formula; symmetry; functional; result; experimental value
magnesium dichloride (MgCl2); P42/mnm, No. 136; PBEsol; "density 2.440 g/cm³; mean distance to the nearest neighbour 2.479 Å; lattice constant a 5.914 Å; lattice constant c 3.704 Å; mean distance from the Cl site to its 3 nearest neighbours 2.497 Å"; MgCl2 (R-3m): density = 2.33 g/cm³ (given as specific gravity)
B2 IrAl; Pm-3m; PBEsol; "density 13.63 g/cm³; mean distance to the nearest neighbour 2.589 Å; lattice constant a 2.989 Å; mean distance from the Ir site to its 8 nearest neighbours 2.589 Å"; density = 13.709 g/cm³ (X-ray), a = 2.988 Å (polycrystal, X-ray diffraction)
AlCoCuTi; P4mm, No. 99; PBEsol; "density 6.474 g/cm³; mean distance to the nearest neighbour 2.495 Å; lattice constant a 2.805 Å; lattice constant c 6.431 Å; mean distance from the Cu site to its 14 nearest neighbours 2.759 Å"; -
Ga2Al2La; P-3m1, No. 164; r2SCAN; "density 4.825 g/cm³; mean distance to the nearest neighbour 2.689 Å; lattice constant a 4.279 Å; lattice constant c 7.213 Å; mean distance from the Ga site to its 4 nearest neighbours 2.592 Å"; -
chalcopyrite silver aluminum diselenide; I-42d, No. 122; PBEsol; "density 5.048 g/cm³; mean distance to the nearest neighbour 2.455 Å; lattice constant a 5.908 Å; lattice constant c 11.04 Å; mean distance from the Se site to its 4 nearest neighbours 2.507 Å"; density = 5.07 g/cm³ (chalcopyrite, X-ray), a = 5.95, c = 10.71 Å (experiment)
VTa3C2; P3m1, No. 156; PBEsol; "density 13.24 g/cm³; mean distance to the nearest neighbour 2.130 Å; lattice constant a 3.052 Å; lattice constant c 9.607 Å; mean distance from the V site to its 3 nearest neighbours 2.058 Å"; -
NaLi2Co3O6; C2/m; PBEsol; "density 5.084 g/cm³; mean distance to the nearest neighbour 1.955 Å; lattice constant a 4.933 Å; lattice constant b 8.538 Å; lattice constant c 5.079 Å; β of the conventional cell 109.0 °"; -
WGeC2; P3m1; r2SCAN; "density 9.307 g/cm³; mean distance to the nearest neighbour 2.004 Å; lattice constant a 3.183 Å; lattice constant c 5.705 Å; mean distance from the Ge site to its 4 nearest neighbours 1.986 Å"; -